Compound & Space group & System & Theory & Result & measured \\
\hline
Pb3Ge4 & R-3m & - & HSE06 & theoretical energy band gap 0.0 eV & - \\
MoCl6 & P-31m & at 2 GPa & PET-OMAD-S+D3(BJ) (machine-learned potential) & lowest optical phonon frequency at Γ (imaginary shown as negative) 96.15 cm-1 & - \\
YScGe2O7 & C2 & - & rVV10 & theoretical direct gap Eg,dir 3.973 eV & - \\
perovskite potassium tantalum oxide & - & +2.4% uniaxial strain along [001], other dimensions held & HSE06 & theoretical direct gap Eg,dir 4.131 eV & unstrained KTaO3 (Pm-3m): smallest direct gap = 4.35 eV (single crystal, spectroscopic ellipsometry) \\